Computed values

HSE06 predicts that beta-molybdenum disilicide (space group P6222) has a theoretical band gap of 0.56 eV.
LAK predicts that MnNi3Al2 intermetallic (space group I4/mmm) (I4/mmm order with 67% unlike pairs) has a net spin moment of 0.90 μB per atom.
HSE03 gives KAlF4 (space group I-4m2) a theoretical band gap of 8.33 eV.
AM05 predicts that Mn3Fe3GaBi (space group P-6m2) (-3% uniaxial strain along [0001], other dimensions held) has a theoretical band gap of 0.00 eV.
RPBE gives BaPbTeSe (space group R3m) a cell volume per atom of 38.3 Å³/atom.
PBE predicts that an isolated sheet of Sb2SeTe2 has a lattice parameter a of 4.232 Å, a nearest-neighbor distance averaged over all atoms of 3.007 Å, a distance between the outermost atomic planes of 7.094 Å, a shortest bond length from Se to its first coordination sphere of 3.039 Å and a longest Se–neighbour distance in the first coordination sphere of 3.039 Å.
r2SCAN gives barium titanium tin oxide (Ba2TiSnO6) (space group P4/mmm) (at 3 GPa) a theoretical band gap of 2.23 eV.
PET-OMat-S (machine-learned potential) gives SrHfSb2S2 (space group P4mm) a lowest Γ-point phonon frequency excluding acoustic modes (imaginary reported as negative) of -103.2 cm-1.
PBE predicts that Ga3PAs2 (space group Imm2) (-1.5% uniaxial strain along [001]) has a strain energy Es of 1.282 meV atom⁻¹ and a σ_uniaxial (tensile > 0) of -1.190 GPa.
LDA gives alpha-quartz SiO2 (space group P3121) a theoretical Eg^dir of 6.350 eV. Experimentally, SiO2 (P42/mnm) has an optical gap of 8.75 eV (single crystal, 290 K, optical absorption threshold).
GW (G0W0 from PBEsol) predicts that wurtzite boron nitride has a theoretical band gap of 6.72 eV. When BN (h-BN, P63/mmc) is measured, the band gap is 6.1 eV.
EAM (force field) predicts that Fe2PtPd3Ni2 intermetallic (space group Pmm2) has a lowest Γ-point phonon frequency excluding acoustic modes (imaginary reported as negative) of 100.8 cm-1.